BeCd<sub>6</sub>Se<sub>5</sub>Te<sub>2</sub> (space group R3m); PET-MAD-S 1.6 (machine-learned potential); lowest optical phonon at the zone centre (negative if imaginary) 19.33 cm⁻¹
ordered In<sub>0.25</sub>Sc<sub>0.75</sub>N (space group Imm2), constrained to the GaSc<sub>3</sub>N<sub>4</sub> lattice; HSE06 hybrid DFT; theoretical band gap 2.64 eV
monoclinic IrZrSr₂O₆ (space group C2/m); r2SCAN meta-GGA; mean distance from the Zr site to its 6 nearest neighbours 2.069 Å
Hf<sub>3</sub>CdHg<sub>2</sub>Ga<sub>6</sub> (space group C2/m), pressure: 12 GPa; r2SCAN meta-GGA; density of states within about 0.4 eV of the Fermi level 0.269 states/eV per atom
Hf6MnAs2 (space group P-62m); r2SCAN meta-GGA; density of states within about 0.2 eV of the Fermi level 0.638 states/eV per atom; spin polarisation near the Fermi level -5.31 %; largest spin moment on one atom 2.316 μB
Cd<sub>4</sub>Hf<sub>3</sub>SnO<sub>12</sub> (space group P-1), -1.5% [001] uniaxial strain; r2SCAN meta-GGA; onset of strong absorption (10 per μm) 4.282 eV; reflectance at 589 nm 13.57 %; refractive index at 589 nm 2.166; extinction coefficient at 589 nm 0.000; refractive index at 193 nm 2.595; extinction coefficient at 193 nm 0.982
Bi<sub>2</sub>Sb<sub>2</sub>STe<sub>5</sub> (space group R3m), -1% [11-20] uniaxial strain; rev-vdW-DF2 (remark: doubtful: the gap is so narrow that the bands may be inverted); mean electron mass 0.17 m_e
Hg<sub>2</sub>GeSiAs<sub>4</sub> (space group P1); r2SCAN meta-GGA; volume 25.2 Å³/atom
Cs<sub>4</sub>Pb<sub>2</sub>Cl<sub>4</sub>IBr<sub>3</sub> (space group Amm2); AM05+SOC; hole mass (harmonic mean over directions) 0.416 m_e
MgSc<sub>4</sub>Ag<sub>2</sub>Zn (space group R-3m); PET-OMat-S (machine-learned potential); bulk modulus 68 GPa
C<sub>13</sub>H<sub>12</sub>N<sub>2</sub>O<sub>2</sub> (space group P-1); rVV10; volume 9.1 Å³/atom; vs experiment: volume = 10.06 Å³/atom (298 K, diffraction)
NbRuCoGa (space group F-43m); PET-OMat-S (machine-learned potential); lowest optical phonon at the zone centre (negative if imaginary) 184.0 cm⁻¹
Sr2TeBr2 (space group R-3m); SCAN+rVV10; energy of formation -2.30 eV/atom
La2Te2HF (space group P-6m2); DFT-LDA; theoretical band gap 1.34 eV
CdHg<sub>2</sub>S<sub>2</sub>Se (space group R3m), -1.5% (0001) biaxial strain; r2SCAN meta-GGA (remark: doubtful: the gap is so narrow that the bands may be crossed or inverted); theoretical band gap 0.05 eV
CsSrH<sub>3</sub> (space group Pm-3m); DFT (PBEsol); static permittivity 18.2
Fe (space group Fm-3m), +0.5% [111] uniaxial strain; r2SCAN meta-GGA (remark: doubtful); net moment 2.85 μB/atom; vs experiment: unstrained Fe (Im-3m): saturation moment per atom = 2.22 μB (ground state)
orthorhombic FeSi<sub>2</sub>, pressure: 4 GPa; r2SCAN+rVV10; volume 11.9 Å³/atom; vs experiment: FeSi2 (Cmce) at ambient pressure: volume = 12.54 Å³/atom (diffraction)
Ni<sub>2</sub>Pd<sub>4</sub>Cu<sub>3</sub>In<sub>3</sub> (space group P3m1); r2SCAN meta-GGA; lattice constant a 4.365 Å; lattice constant c 10.69 Å; density 10.15 g/cm³; mean distance to the nearest neighbour 2.584 Å; shortest distance from Pd to its first shell of neighbours 2.579 Å; longest distance from Pd to its first shell of neighbours 3.247 Å
Ba<sub>4</sub>Sr<sub>6</sub>NiPd (space group Pmmm); DFT (PBEsol); density of states within about 0.4 eV of the Fermi level 1.038 states/eV per atom
baddeleyite TiO<sub>2</sub>; HSE06 hybrid DFT; lattice constant a 4.795 Å; lattice constant b 4.854 Å; lattice constant c 5.023 Å; density 4.606 g/cm³; mean distance to the nearest neighbour 1.900 Å; β of the conventional cell 99.94 °; vs experiment: density = 4.72 g/cm³ (akaogiite)
Sc<sub>3</sub>Ru<sub>2</sub>Zn<sub>4</sub> (space group C2/m); DFT-LDA; theoretical band gap 0.00 eV
epsilon-MoO<sub>3</sub>, sheared by +1.5% between the [100] and [010] axes; r2SCAN+rVV10 (remark: doubtful); hole mass (harmonic mean over directions) 1.704 m_e
Pb<sub>4</sub>SO<sub>3</sub> (space group P-43m); MACE-MPA-0 (machine-learned potential); lowest optical phonon at the zone centre (negative if imaginary) -116.9 cm⁻¹
CdZn<sub>5</sub>S<sub>6</sub> (space group R3), +4.5% [11-20] uniaxial strain, lateral dimensions fixed; r2SCAN meta-GGA; theoretical band gap 2.25 eV
Co<sub>5</sub>Al<sub>3</sub> (space group Cmmm); SevenNet-l3i5 (machine-learned potential); energy of formation -0.42 eV/atom
Cu<sub>6</sub>Sn (space group R-3m); WC; volume 13.0 Å³/atom
Ba<sub>2</sub>CuNi<sub>3</sub>P<sub>8</sub> (space group P-4m2), -1.2% [110] uniaxial strain; AM05; density of states within about 0.4 eV of the Fermi level 0.320 states/eV per atom
GeO<sub>2</sub> (space group C2/m); rigid-ion Morse (force field); volume 24.0 Å³/atom; vs experiment: GeO2 (P42/mnm): volume = 9.26 Å³/atom (diffraction)
Mg (space group I4/mmm); WC; density of states within about 0.2 eV of the Fermi level 0.421 states/eV per atom; mean Fermi velocity 10.72 10⁵ m/s; elastic constant C11 27.65 GPa; elastic constant C12 40.72 GPa; elastic constant C13 34.76 GPa; elastic constant C33 51.55 GPa
AuS<sub>2</sub>Cl (space group C222<sub>1</sub>), -1% [100] uniaxial strain; r2SCAN+D3(BJ); mean electron mass 0.41 m_e
TaRu<sub>3</sub> (space group I4/mmm); MACE-MPA-0 (machine-learned potential); elastic constant C44 141.6 GPa; Poisson's ratio (Hill average) 0.309; longitudinal speed of sound in a polycrystal 5.512 km/s; transverse speed of sound in a polycrystal 2.895 km/s; elastic Debye temperature 392.6 K